Sr2NbO4 (Cmce) / r²SCAN / shear modulus: 63 GPa / Young's modulus: 164 GPa
Ni20GaGe2B6 (Fm-3m) / r²SCAN / shear modulus: 80 GPa / Young's modulus: 216 GPa
Mo2C (Pnnm) / r²SCAN / shear modulus: 159 GPa / Young's modulus: 406 GPa [expt.: Mo2C (Pbcn): shear modulus 139 GPa (ultrasonic pulse-echo); Mo2C (β, hexagonal, P63/mmc): Young's modulus 540 GPa]
HgPdO2 (P2_1/c) / r²SCAN+rVV10 / shear modulus: 24 GPa / Young's modulus: 66 GPa
Rb2K4Mg3Si3Te6Se6 (P-421m) / r²SCAN+rVV10 / shear modulus: 14 GPa / Young's modulus: 34 GPa
Sc2PS (R-3m) / r²SCAN / shear modulus: 71 GPa / Young's modulus: 173 GPa
Y2Zr5O13 (R3) / r²SCAN / shear modulus: 97 GPa / Young's modulus: 253 GPa
BaPdSe2 (Cmcm) / r²SCAN / shear modulus: 18 GPa / Young's modulus: 47 GPa